Simulation summary

* cubic distrontium silicide, +0.8% biaxial strain in the (001) plane: GAM atomic volume 36.6 A^3/atom [expt.: unstrained Sr2Si (Pnma): volume 33.35 Å³/atom (diffraction)]
* B2Al3P2As3 in R3m, rhombohedral: AM05 (remark: doubtful: it includes the strain energy of another functional's geometry) formation enthalpy -0.10 eV atom⁻¹
* Au2BaSiTe3Se in P1, triclinic, -0.8% uniaxial strain along [100]: DD-r2SCANH calculated smallest direct gap 1.648 eV
* monoclinic silver(I) carbonate, -1.5% biaxial strain in the (010) plane: r²SCAN atomic volume 12.3 A^3/atom [expt.: unstrained Ag2CO3 (P21/m): volume 12.57 Å³/atom (diffraction)]
* Al7P4SbAs2 in P1, triclinic: r2SCAN+SOC atomic volume 22.3 A^3/atom
* CuC4N3 in Ima2, orthorhombic, on the lattice of AgC4N3: rVV10 lowest zone-centre optic mode frequency (negative when imaginary) 53.64 cm-1
* germanium(II) oxide (GeO) in Imm2, orthorhombic, at 1 GPa: HSE06 calculated smallest direct gap 3.079 eV
* Ca2SrSi in P4/mmm, tetragonal: HSE06 atomic volume 34.8 A^3/atom
* wurtzite gallium(III) phosphide, +1.2% biaxial strain in the (10-10) plane: GFN1-xTB (tight binding) elastic strain energy 2.843 meV atom⁻¹, mean in-plane normal stress in the tension-positive convention 1.655 GPa
* ZnCa2O3 in Cmc21, orthorhombic: PET-OMat-S (machine-learned potential) (remark: without LO-TO splitting) highest phonon wavenumber at q = 0 (without LO–TO splitting) 512 cm-1
* Cs3H2F in Immm, orthorhombic: r2SCAN+D3(BJ) lowest zone-centre optic mode frequency (negative when imaginary) 40.58 cm-1, average electronic part of the relative permittivity 2.715, long-wavelength refractive index n∞ averaged over polarisation directions 1.648
* Cu5Y in F-43m, cubic: r²SCAN near-Fermi-level density of states (DOS, window half-width ≈ 0.2 eV) 0.563 states/eV per atom, direction-averaged Drude plasma frequency 3.330 eV, ρ × λ (directional average) 17.06 10⁻¹⁶ Ω m²